DFT results

Task: estimate the LDA (VWN) result for CdI2-type SnSe₂.
Answer: computed VBM–CBM gap 0.17 eV
As measured, it has a band gap of 0.97 eV (trigonal, indirect).

Task: estimate the DFT (PBE) result for the (100) surface of TiAl3-type InPd₃ (4.1 Å thin film).
Answer: computed VBM–CBM gap 0.00 eV

Task: estimate the r2SCAN meta-GGA result for sodium copper antimonide (NaCu₄Sb₂) in R3̄m, rhombohedral.
Answer: computed VBM–CBM gap 0.00 eV

Q: What does HSE06@PBE give for InGaO3 in R3c?
A: The computed VBM–CBM gap is 3.36 eV.
Experiment gives InGaO3 (β-Ga2O3 type, C2/m) a band gap of 3.3 eV (approximate).

Task: estimate the HSE06 hybrid DFT result for the (110) surface of half-Heusler BiNiY in F4̄3m, cubic (9.0 Å thin film).
Answer: computed VBM–CBM gap 0.31 eV

Q: What does PBE0 give for rubidium potassium aluminum fluoride (RbKAl₂F₈) in Cmmm, orthorhombic?
A: The computed VBM–CBM gap is 10.14 eV.

Task: estimate the DFT (PBEsol) result for a sheet of SbVTe₃Se.
Answer: computed VBM–CBM gap 0.00 eV

Task: estimate the PBEsol+D3(BJ) result for a sheet of BiSbSeTe₂ in C2/m, monoclinic (number of layers: 1).
Answer: computed VBM–CBM gap 0.80 eV

Task: estimate the DFT (PBE) result for SnPb2GeSi8 in Cm.
Answer: computed VBM–CBM gap 0.00 eV

Task: estimate the r2SCAN meta-GGA result for cobalt nickel iron nitride (CoNiFe₁₄N₄) in I4/mmm, tetragonal.
Answer: computed VBM–CBM gap 0.00 eV

Task: estimate the HSE06 hybrid DFT result for the (110) surface of beryllium telluride (BeTe) in F4̄3m, cubic (11.9 Å thin film).
Answer: computed VBM–CBM gap 2.38 eV
Experiment gives bulk BeTe (F-43m) a band gap of 2.8 eV (indirect).

Task: estimate the HSE03 result for Sn₂Ta₂S₆TeSe in P3m1, trigonal.
Answer: computed VBM–CBM gap 0.00 eV

Task: estimate the LAK result for TaNbCP in P-6m2.
Answer: computed VBM–CBM gap 0.00 eV

Task: estimate the HSE06@PBE result for the (001) surface of rock-salt BaO (8.4 Å thin film).
Answer: computed VBM–CBM gap 3.25 eV
Measurements on bulk BaO (rocksalt, Fm-3m) find a band gap of 4.0 eV.

Task: estimate the DFT (PBEsol) result for the (101̄0) surface of Au-Cd-Sn compound AuCdSn₂ in P3̄m1, trigonal (15.6 Å thin film).
Answer: computed VBM–CBM gap 0.00 eV

Q: What does DFT (PBEsol) give for MgGeO₃ ilmenite?
A: The computed VBM–CBM gap is 3.92 eV.
Measurements on MgGeO3 (Pbca) find an optical gap of 5.68 eV (polycrystal, 295 K, diffuse reflectance).

Task: estimate the PBE0@PBE result for monoclinic Ga₂O₃.
Answer: computed VBM–CBM gap 4.75 eV
As measured, it has a band gap of 4.7 eV (β, approximate).

Task: estimate the HSE06@PBE result for the (010) surface of Zn₂SSe in Cm, monoclinic (9.7 Å thin film).
Answer: computed VBM–CBM gap 3.19 eV

Q: What does DFT-LDA give for the (101̄1) surface of rhombohedral Sb in R3̄m, rhombohedral (3.6 Å thin film)?
A: The computed VBM–CBM gap is 0.45 eV.
Experiment gives bulk Sb (amorphous) a band gap of 0.1 eV.

Q: What does HSE06 hybrid DFT give for 1T-HfSe2 in P-3m1?
A: The computed VBM–CBM gap is 0.93 eV.
As measured, it has a band gap of 1.1 eV.

Task: estimate the HSE03 result for a sheet of As₂Se₃ in C2/m, monoclinic (number of layers: 1).
Answer: computed VBM–CBM gap 1.15 eV
As measured, bulk As2Se3 (amorphous) has an optical gap of 1.76 eV (298 K, Tauc gap).

Q: What does DFT (PBEsol) give for the (100) surface of GeTiO₄ in Cmmm, orthorhombic (6.4 Å thin film)?
A: The computed VBM–CBM gap is 2.63 eV.

Q: What does DFT (PBE) give for the (010) surface of titanium chromium sulfide (Ti₃Cr₃S) in Cm, monoclinic (3.8 Å thin film) (remark: doubtful)?
A: The computed VBM–CBM gap is 0.00 eV.

Task: estimate the HSE06@PBE result for a sheet of lithium gold iodide (LiAuI₄) in P2₁/c, monoclinic (number of layers: 1).
Answer: computed VBM–CBM gap 1.53 eV